Task: estimate the r2SCAN+SOC result for Y₄InGaN₂ [P6̄m2, #187].
Answer: density of states N(E) averaged over approximately EF ± 0.2 eV 0.505 states/eV per atom

Task: estimate the DFT (r2SCAN) result for PbCO₃ (lead carbonate) [Pmmn, #59].
Answer: electron effective mass m* 1.84 m_0

Q: What does DFT (r2SCAN) give for VW2 [I4/mmm]?
A: The crystallographic density Dx is 15.47 g/cm³, the mean nearest-neighbor separation is 2.679 angstrom, the lattice parameter a is 3.109 angstrom, the c-axis lattice parameter is 9.298 angstrom and the mean distance d_avg of the 14 nearest atoms from the W site is 2.870 angstrom.

Task: estimate the PBEsol+DMFT result for NbRuCu [I4mm, #107].
Answer: calculated Eg 0.0 eV

Q: What does PBEsol+DMFT give for Pt₆Mn₅Al [C2/m, #12] (remark: not the ground state)?
A: The largest paramagnetic-state d-shell local moment at long times is 3.753 Bohr magnetons and the largest instantaneous d-shell moment m_inst is 3.881 Bohr magnetons.

Task: estimate the DFT-PBEsol result for Cr₅Co₃ [Cmmm, #65].
Answer: bulk modulus B 264 GPa

Q: What does DFT (r2SCAN) give for Hf₄Te₃Se₅ [Pm, #6] (same cell size and shape as Pt₄Te₃Se₅)?
A: The calculated Eg is 0.0 eV.

Q: What does DFT (r2SCAN) give for Mg2Sc6O [Fm-3m] (at 1.5 GPa)?
A: The atomic volume is 20 Å³ per atom.

Q: What does DFT-PBEsol give for V₂Al [I4/mmm, #139] (same cell size and shape as Nb₂Al)?
A: The density of states N(E) averaged over approximately EF ± 0.2 eV is 1.249 states/eV per atom, the avg. Fermi velocity vF is 2.133 10⁵ m/s, the polycrystalline shear modulus in the Voigt-Reuss-Hill approximation is 47.90 GPa, the Hill Young's modulus EH is 111.5 GPa, the elastic constant C11 is 91.49 GPa and the elastic constant C12 is 38.35 GPa.

Q: What does DFT (r2SCAN) give for Ni7Cu2 [P-62m] (remark: doubtful)?
A: The atomic volume is 11 Å³ per atom.

Q: What does r2SCAN+rVV10 give for Ni₆CoSi₇ [P4/mmm, #123] ((100) in-plane biaxial strain of -1%)?
A: The density of states N(E) averaged over approximately EF ± 0.4 eV is 0.329 states/eV per atom.

Q: What does MACE-MPA-0 (machine-learned potential) give for Co4Pt3 [I4/mmm] (remark: without LO-TO splitting)?
A: The highest optical phonon frequency at Γ is 228 cm-1.

Task: estimate the DFT-PBEsol result for PuAl₃ [Pm3̄m, #221] ((001) in-plane biaxial strain of +3%) (remark: doubtful).
Answer: strain energy 17.63 meV atom⁻¹

Task: estimate the DFT (r2SCAN) result for TaCo₂ [Fd3̄m, #227].
Answer: density of states N(E) averaged over approximately EF ± 0.2 eV 0.794 states/eV per atom, electron spin polarization in an energy window around EF 19.57 % and largest local magnetic moment (spin contribution) 1.394 Bohr magnetons

Q: What does OFR2 give for LaPt3 [Pm-3m]?
A: The formation enthalpy is -0.9 eV atom⁻¹.

Task: estimate the PET-OMat-S (machine-learned potential) result for VNbO₄ [P4̄m2, #115].
Answer: atomic volume 10 Å³ per atom

Task: estimate the DFT-PBEsol result for LiMgPdPb [F4̄3m, #216].
Answer: crystallographic density Dx 8.078 g/cm³, mean nearest-neighbor separation 2.845 angstrom, lattice parameter a 6.570 angstrom and mean distance d_avg of the 8 nearest atoms from the Pd site 2.845 angstrom

Q: What does DFT-PBEsol give for Co₂In₃MnS₈ [R3̄m, #166]?
A: The reflectivity at 589 nm is 31.78 %, the real part of the complex refractive index at 589 nm is 2.790, the extinction coefficient k at 589 nm is 1.412, the real part of the complex refractive index at 193 nm is 2.047 and the extinction coefficient k at 193 nm is 1.756.

Task: estimate the HSE06+D3 result for CO2 [P42/mnm].
Answer: calculated Eg 8.3 eV

Q: What does MACE-MPA-0 (machine-learned potential) give for Ge₇Si₆C₃ [R3m, #160]?
A: The elastic constant C44 is 36.02 GPa, the Poisson's ratio νH in the Hill approximation is 0.311, the HV (empirical estimate) is 5.860 GPa, the aggregate compressional wave velocity VP is 5.846 km/s, the speed of sound (shear waves, polycrystal) is 3.062 km/s and the elastic-constant Debye temperature TD is 390.0 K.

Q: What does DFT (r2SCAN) give for Y5C [R-3m]?
A: The calculated Eg is 0.0 eV.

Task: estimate the DFT (r2SCAN) result for ScAl₂Ga₂N₅ [I4̄m2, #119] ((001) in-plane biaxial strain of -0.5%).
Answer: atomic volume 12 Å³ per atom

Task: estimate the B3LYP result for La2BiAlO6 [I4/m].
Answer: calculated minimum direct band gap 4.242 eV and median photon energy of the optical transitions 8.947 eV

Task: estimate the HSE06+D3 result for SeS (selenium monosulfide) [P1, #1].
Answer: electron effective mass m* 0.81 m_0

Q: What does DFT-PBEsol give for CoNiCu [P3m1]?
A: The density of states N(E) averaged over approximately EF ± 0.2 eV is 1.059 states/eV per atom, the avg. Fermi velocity vF is 3.004 10⁵ m/s, the electron spin polarization in an energy window around EF is -67.24 %, the largest local magnetic moment (spin contribution) is 1.570 Bohr magnetons, the E_MAE (easy axis > 0) is 0.032 meV atom⁻¹ and the MAE density (easy axis if positive) is 0.476 MJ/m³.

Task: estimate the revTPSS result for Sr2AlNbO6 [P4/mmm] (P4/mmm order with 67% unlike pairs).
Answer: calculated Eg 2.4 eV

Q: What does rev-vdW-DF2 give for TaSn₂S₂Se₄ [C2/m, #12] (under +0.75% shear between [010] and [100])?
A: The density of states N(E) averaged over approximately EF ± 0.2 eV is 0.244 states/eV per atom, the strain energy is 0.086 meV atom⁻¹ and the shear stress is 0.156 GPa.

Experimentally, Ag3PS4 (Pmn21) has an optical gap of 2.43 eV (at room temperature, by diffuse reflectance).
Task: estimate the GW (G₀W₀@HSE06) result for Ag₃PS₄ (silver thiophosphate) [I4̄2m, #121].
Answer: calculated Eg 2.4 eV

Task: estimate the DFT-PBEsol result for RbCdInCl₆ [P312, #149] (remark: without LO-TO splitting).
Answer: highest optical phonon frequency at Γ 263 cm-1

Q: What does DFT-PBEsol give for Ca₂Cu₃As [R3̄m, #166]?
A: The density of states N(E) averaged over approximately EF ± 0.2 eV is 0.497 states/eV per atom.

Q: What does WC give for BaAgSb [P6̄m2, #187] (remark: doubtful: the gap is so narrow that the bands may be crossed or inverted)?
A: The calculated minimum direct band gap is 0.223 eV.

Task: estimate the vdW-DF-C09 result for Sc3CoPt2 [P4/mmm].
Answer: net spin moment 0.1 μB per atom